Simulation summary

r2SCAN meta-GGA run on BeLiN (space group P21/c, #14) finished: ρ = 2.10 g/cc, energy relative to competing phases = 46 meV per atom, cohesive energy (E_coh) = 4.34 eV per atom
r2SCAN meta-GGA run on Al5Ga4K3 (space group I-4m2, #119) finished: formation energy from the elements = -0.14 eV per atom
GGA-PBEsol run on AlB2-type MgB2 finished: intrinsic resistivity at 300 K = 5.8 μΩ-cm; vs measured: resistivity = 9.6 μΩ cm (polycrystal, 300 K)
r2SCAN meta-GGA run on ScYB4C4 (space group P4/m, #83) finished: volume per atom = 9.7 Å3/atom